Simulation summary

Within vdW-DF2, the (11-20) surface of LaAuZnAs2 [P3m1] (8.6 Å film) is found to have an electron affinity of 3.3 eV.
Within GGA-PBEsol, the (10-10) surface of Cd5ZnS2Se4 [P31m] (6.3 Å film) is found to have an ionization potential of 5.8 eV.
the L12 AgCu3 (111) surface (slab thickness = 8.6 Å) was studied in HSE, where its density of states within about 0.2 eV of the Fermi level equals 0.130 states/eV per atom.
Within r²SCAN+D3(BJ), a freestanding sheet of In8TeS2Se5 [Pm, No. 6] (1L nanosheet) is found to have a calculated band gap of 1.9 eV.
Na2CdSiSe4 [I-42m, No. 121] was studied in PET-MAD-S 1.6 (machine-learned potential), where its lowest optical phonon at the zone centre (negative if imaginary) equals 57.34 cm⁻¹.
Within r²SCAN+SOC, P substituting for Se in BaAg2SnS3Se [P1] (1 in 4) is found to have a calculated widest gap near the Fermi level of 0.701 eV and a calculated gap between filled and empty levels of 0.000 eV.
The (100) facet of ScGe2 (scandium digermanide) [Cmcm, No. 63] (slab thickness = 3.9 Å) was studied in BEEF-vdW, where its work function equals 4.3 eV.
Aluminum-site antimony (SbAl) (next to 8 Al and 4 Ti) in r-TiAl2 (1 in every 16 substituted) was studied in GGA-PBEsol, where its density of states within about 0.4 eV of the Fermi level equals 0.516 states/eV per atom.
Within HSE, the (100) surface of Sr2TeH2 [I4/mmm] (8.2 Å film) is found to have an ionization potential of 2.8 eV.
A (100) film of Na3CrO4 (about 10 Å thick (on the ordered crystal's own axes), with S for the outermost O) was studied in GGA-PBEsol, where its work function equals 4.3 eV.
Arsenic-site bismuth (BiAs) in Rh2Ni2AsP [P4mm, No. 99] (1 in every 4 substituted) was studied in HSE (remark: doubtful: it includes the strain energy of another functional's geometry), where its substitution energy equals 2.2 eV.
Within DD-RSH-CAM, K4ThO4 [C2/m, No. 12] is found to have a calculated widest gap near the Fermi level of 4.405 eV and a calculated gap between filled and empty levels of 4.405 eV.
the Hf2NbGa (110) surface [P4/mmm, No. 123] (slab thickness = 4.9 Å) was studied in HISS, where its work function equals 4.4 eV.
Within GGA-PBEsol, Pt7Cu4 [P-1, No. 2] is found to have a density of states within about 0.4 eV of the Fermi level of 0.909 states/eV per atom.
The (10-10) surface of α-UO3 [P-3m1] (9.8 Å film) was studied in HSE, where its calculated band gap equals 2.9 eV. Experimentally, UO3 (P-3m1) has a band gap of 2.26 eV (film, UV-vis spectroscopy).
the SrPdNiGa5 (010) surface [Imm2, No. 44] (slab thickness = 7.1 Å) was studied in GGA-PBEsol, where its surface energy equals 1.2 J/m2.